Computed values

ordered BeSiAs₁.₅P₀.₅ (C2) by DFT (r2SCAN) -> cell volume per atom 18 Å³/atom
Fe₄Co₂GaBi₂ (Cmcm) by DFT (r2SCAN) -> cell volume per atom 17 Å³/atom
ordered Hg₀.₃₁₂₅Cd₀.₆₈₇₅P₂ (P1) by r2SCAN+rVV10 -> cell volume per atom 23 Å³/atom
BeZn₁₅ (P6̄m2) by r2SCAN+rVV10 -> cell volume per atom 14 Å³/atom
AcCu (P6₃/mmc) by r2SCAN+rVV10 -> cell volume per atom 30 Å³/atom
Sr₇Ru₁₂O₃₆(O₂)₂ (P1̄) by DFT (r2SCAN) -> cell volume per atom 14 Å³/atom
RbMnZnAs2 (Cccm) by DFT (r2SCAN) -> cell volume per atom 25 Å³/atom
ordered Sn₀.₂Ge₀.₈ (I4₁/a) by r2SCAN+rVV10 -> cell volume per atom 25 Å³/atom
LiIr2Sn2Ge2 (R-3m) by DFT (r2SCAN) -> cell volume per atom 17 Å³/atom
La₄O₄SeS₂ (Amm2) by r2SCAN+rVV10 -> cell volume per atom 20 Å³/atom
Ra₂InTaO₆ (Fm3̄m) by DFT (r2SCAN) -> cell volume per atom 15 Å³/atom
La6IrGa2 (P-62m) by DFT-PBEsol -> cell volume per atom 28 Å³/atom
Ba₂Sr₂Hf₃Nb₄O₁₅ (P4/mbm) by DFT (r2SCAN) -> cell volume per atom 14 Å³/atom
TlLaTe₂ (P6₃/mmc) by r2SCAN+rVV10 -> cell volume per atom 38 Å³/atom
Ca₅MgO₆ (P3̄m1) by DFT (r2SCAN) -> cell volume per atom 13 Å³/atom
BaLa22ThOTe47 (P1) by DFT (r2SCAN) -> cell volume per atom 33 Å³/atom
LaInN2 (Pbca) by hybrid DFT (HSE06) -> cell volume per atom 16 Å³/atom
AgCdF₃ (Pnma) by DFT (r2SCAN) -> cell volume per atom 15 Å³/atom
KLi5Nb6O12 (P-3m1) by DFT (r2SCAN) -> cell volume per atom 10 Å³/atom
Zn2Ge3O8 (Cc) by DFT (r2SCAN) -> cell volume per atom 10 Å³/atom; vs measured: Zn2Ge3O8 (P4332): volume = 10.65 Å³/atom (diffraction)
Ta₄RePt₂ (I4/mmm) by DFT (r2SCAN) -> cell volume per atom 17 Å³/atom
brannerite-type CeTi₂O₆ by PBE0 -> cell volume per atom 12 Å³/atom; vs measured: CeTi2O6 (C2/c): volume = 12.28 Å³/atom (diffraction)
BeGaAlO4 (Imma) by DFT (r2SCAN) -> cell volume per atom 9 Å³/atom
Zr₂BC (R3̄m) by DFT (r2SCAN) -> cell volume per atom 14 Å³/atom
alpha-quartz GeO₂ (P3₁21) by DFT (r2SCAN) -> cell volume per atom 14 Å³/atom; vs measured: volume = 13.54 Å³/atom (298 K, diffraction)
ordered Ba₀.₈₇₅Ca₀.₁₂₅O₂ (I4/mmm) by DFT (r2SCAN) -> cell volume per atom 16 Å³/atom
Sc7Ta2N11 (P4/mmm) by r2SCAN+rVV10 -> cell volume per atom 11 Å³/atom
CuCrP₂Se₆ (C2) by r2SCAN+rVV10 -> cell volume per atom 22 Å³/atom
Ba16OTe15 (R3m) by r2SCAN+rVV10 -> cell volume per atom 43 Å³/atom
Hf₅Ta₂C₆O₂ (R3̄m) by DFT (r2SCAN) -> cell volume per atom 12 Å³/atom
LiMg₂Al₂PTe₄ (Cc) by DFT (r2SCAN) -> cell volume per atom 29 Å³/atom
TaWTcC₂N (Amm2) by DFT-PBEsol -> cell volume per atom 10 Å³/atom